Computed values

formula, symmetry, system, functional, volume [Å³ per atom], measured
B₄PAs₂Sb, R3m, "(11-20) biaxial strain, ε = -0.5%", GFN1-xTB (tight binding), 13.5, -
FrTlInCl₃, Cmmm, -, r2SCAN meta-GGA, 37.8, -
HfTi2Au2NiAl3, Amm2, -, MACE-MPA-0 (machine-learned potential), 16.6, -
Rb₂SrCd₂O₄, C2/m, -, OFR2, 19.6, -
In4Al2PSb5, P3m1, -, r2SCAN meta-GGA, 31.6, -
Mg₃AgAl₃Ge₂, P-62m, -, DFT (PBEsol), 18.1, -
Zr₂GaN, C2/m, -, SevenNet-0 (machine-learned potential), 16.5, -
SnGeMnTe₄, Cm, -, r2SCAN meta-GGA, 29.5, -
PbSn₂Te₃, Immm, -, DFT (PBEsol), 31.9, -
La₃Zn₂Ga, P4/mmm, "(100) biaxial strain, ε = +1.5%", DFT (PBEsol), 25.5, -
TaRhNi₂, I-4m2, -, DFT (PBEsol), 12.8, -
Zn2Al3, R-3m, -, SevenNet-0 (machine-learned potential), 16.2, -
LaYTl₂S₄, P2/m, "(001) biaxial strain, ε = +2.4%", DFT (PBEsol), 27.2, -
ZnCd₂C₃N₆, C2/m, "(010) biaxial strain, ε = +1%", r2SCAN meta-GGA, 12.4, -
Al₃P₂As, I-4m2, "(001) biaxial strain, ε = +3%", r2SCAN meta-GGA, 21.9, -
KLiO, Cmce, -, r2SCAN meta-GGA, 14.5, -
zincblende GaP, F-43m, -, r2SCAN+D3(BJ), 20.3, volume = 20.24 Å³/atom (diffraction)
Pt4Al3GaGe4, P-43m, -, r2SCAN+SOC, 17.3, -
SrCaIr₄Ge₄, Cmmm, "(001) biaxial strain, ε = +1%", DFT (PBEsol), 18.4, -
ordered HgSe₀.₇₅Te₀.₂₅, Cm, -, HISS, 30.2, -
CdPt, P4/mmm, -, MACE-MPA-0 (machine-learned potential), 17.5, -
LiScBr₄, P2/m, -, PET-OMAD-S+D3(BJ) (machine-learned potential), 24.5, -
Ru₂Rh, I4/mmm, -, r2SCAN meta-GGA, 13.6, -
TiV₃NiZn, I4/mmm, -, r2SCAN meta-GGA, 13.3, -
Pd₂CuZn₆, P-62m, -, r2SCAN meta-GGA, 13.8, -
Zr₄CN, Cmmm, -, DFT (PBEsol), 16.2, -
CsRbCd2P2, P4mm, -, HSE06 hybrid DFT, 29.3, -
SrIrRhB2, I-4m2, -, MACE-MPA-0 (machine-learned potential), 16.6, -
chalcopyrite CdGeAs₂, I-42d, -, AM05, 25.2, -
zinc-blende AlP, F-43m, -, PET-OMat-S+D3(BJ) (machine-learned potential), 20.3, -
WTiSiGe₃, Amm2, -, PET-OMAD-S (machine-learned potential), 14.8, -
SrCuN, P4₂/mmc, -, DFT (PBEsol), 17.0, SrCuN (Pnma): volume = 17.92 Å³/atom (diffraction)